Calculated properties

Se substituting for Cu in CuBS2 in I-42d (1 in 8) was studied in DFT (PBEsol) (remark: doubtful), where its total magnetic moment per cell equals 0.333 μ_B and its highest spin moment of any atom equals 0.108 μ_B. Fe_Ir in rhombohedral Mg₂IrInO₆ in #146 (1 of 4 replaced) was studied in LC-ωPBE (remark: not the ground state), where its calculated max. energy gap near EF equals 6.732 eV, its calculated HOMO-LUMO energy gap ΔEHL equals 6.732 eV, its total magnetic moment per cell equals 9 μ_B and its highest spin moment of any atom equals 2.704 μ_B. Within DFT-LDA, the (110) surface of Ag2SnTiS4 in Pmn21 (10.5 Å film) is found to have a conduction band minimum below the vacuum level of 4.4 eV. Within r2SCAN meta-GGA, a (100) film of CoSn₂ (approx. thickness 13 Å, Zr instead of the outermost Sn) is found to have an E_vac − EF of 3.0 eV. orthorhombic Hf₃Nb₆Al₅Hg in #26 (distant dopant pair) was studied in DFT (PBEsol), where its DOS within ~0.4 eV of EF equals 0.733 states/eV per atom and its energy of the pair relative to the two isolated defects equals -0.024 eV. Within SOGGA, the orthorhombic Hf₄O(110) surface in #43 (14.9 Å thick) (remark: doubtful: it includes the strain energy of another functional's geometry) is found to have a surface energy σ of 2.4 J m-2. Within DFT (PBEsol), tetragonal LuSbO₄ in #125 is found to have an effective mass of electrons of 0.32 m0. Within DD-RSH-CAM, monoclinic CaAl₂O₄ in #11 is found to have a calculated max. energy gap near EF of 8.979 eV and a calculated HOMO-LUMO energy gap ΔEHL of 8.979 eV. Se_O (site 2 of 3) in monoclinic BaWO₄ in #11 (1 of 16 replaced) was studied in DFT-LDA (remark: doubtful: it includes the strain energy of another functional's geometry), where its ΔE_sub equals 3.8 eV. Neutral Va_Al in tetragonal Zr₂AgAl in #123 (32-atom supercell, referenced to the pure elements) was studied in HSE06 hybrid DFT (remark: doubtful: it includes the strain energy of another functional's geometry), where its E_form equals 3.1 eV. orthorhombic CoGe in #62 was studied in r2SCAN+rVV10, where its average volume per atom equals 13 Å³ per atom. Neutral Va_B (4-fold site) in hexagonal IrB₃ in #187 (72-atom simulation cell) was studied in DFT (PBEsol), where its DOS within ~0.4 eV of EF equals 0.442 states/eV per atom. In_Nb in ferroelectric LiNbO₃ (1 of 8 replaced) was studied in RS-DDH, where its calculated max. energy gap near EF equals 2.991 eV, its calculated HOMO-LUMO energy gap ΔEHL equals 1.684 eV, its total magnetic moment per cell equals 2 μ_B and its highest spin moment of any atom equals 0.573 μ_B. In the lab, undoped LiNbO3 (R3c) shows a band gap of 4.09 eV (UV absorption edge). Within HSE06 hybrid DFT, neutral Va_Pd in tetragonal Be₁₂Pd in #139 (52-atom simulation cell) is found to have a DOS within ~0.4 eV of EF of 0.145 states/eV per atom. Within PET-MAD-S 1.6 (machine-learned potential), monoclinic In₇N₃P₃As in #8 is found to have a polycrystalline shear modulus in the Voigt-Reuss-Hill approximation of 37.93 GPa, a Young's modulus (Voigt–Reuss–Hill average) of 99.15 GPa, a ν (Hill average) of 0.307 and a theoretical Vickers hardness (Hv, empirical model) of 5.728 GPa. the orthorhombic Ga₅N₂P₂As(100) surface in #44 (5.5 Å thick) was studied in DFT (PBEsol), where its surface energy σ equals 1.0 J m-2.